Simulation summary

LDA (VWN) run on LuIn2Ga (space group P4/mmm, No. 123) finished: electronic density of states near the Fermi level (within about 0.2 eV) = 0.397 states/eV per atom, mean Fermi velocity ⟨v_F⟩ = 7.454 10⁵ m/s
DFT (PBEsol) run on Ga3ScAl2N6 (space group P31m) finished: lattice parameter along the a axis = 5.583 angstrom, unit-cell parameter c = 5.105 angstrom, density ρ = 4.725 g/cc, mean distance to the closest neighbouring atom = 1.928 angstrom, shortest bond length from Al to its first coordination sphere = 1.882 angstrom, longest center-to-vertex distance in the Al coordination polyhedron = 1.902 angstrom
r2SCAN+rVV10 run on ordered SnS1.5Se0.5 (space group P3m1, No. 156), at 1.5 GPa (remark: doubtful) finished: electronic density of states near the Fermi level (within about 0.2 eV) = 0.132 states/eV per atom
HSE06@PBE run on BaSrZr2O6 (space group Amm2, No. 38), +3% biaxial strain in the (100) plane finished: calculated electronic band gap = 5.25 eV
DFT (r2SCAN) run on RbAuSe (space group Cmcm, No. 63), +2.4% biaxial strain in the (100) plane, other dimensions held finished: electron band mass = 0.42 m₀
GLLB-SC run on cotunnite-type CaH2 (space group Pnma) finished: directional harmonic mean hole mass ⟨1/m_h*⟩⁻¹ = 1.750 m₀
HSE06@PBE run on HfSiO4 (space group Pmc21) finished: calculated direct gap E_g,dir = 6.417 eV
AM05 run on MgGeN2 (space group R-3m, No. 166) finished: atomic volume = 14.0 Å³ per atom
rev-vdW-DF2 run on GaN (space group P-6m2, No. 187) finished: density ρ = 5.082 g/cc, mean distance to the closest neighbouring atom = 1.856 angstrom, lattice parameter along the a axis = 3.215 angstrom, unit-cell parameter c = 6.111 angstrom, average distance from the Ga site to its 3 nearest neighbors = 1.856 angstrom; vs measured: GaN (wurtzite, P63mc): density = 6.1 g/cm³ (300 K)
DFT (r2SCAN) run on rock-salt InTe, at 6 GPa finished: atomic volume = 27.2 Å³ per atom; vs measured: InTe (Fm-3m) at ambient pressure: volume = 29.22 Å³/atom (diffraction)
hybrid DFT (HSE06) run on As2Se3 (space group C2/m) finished: calculated electronic band gap = 0.96 eV; vs measured: As2Se3 (amorphous): optical gap = 1.76 eV (298 K, Tauc gap)
DFT (PBEsol) run on hexagonal Li3P (space group P63/mmc, No. 194), -0.5% biaxial strain in the (11-20) plane finished: atomic volume = 14.3 Å³ per atom; vs measured: unstrained Li3P (P63/mmc): volume = 14.63 Å³/atom (167 K, diffraction)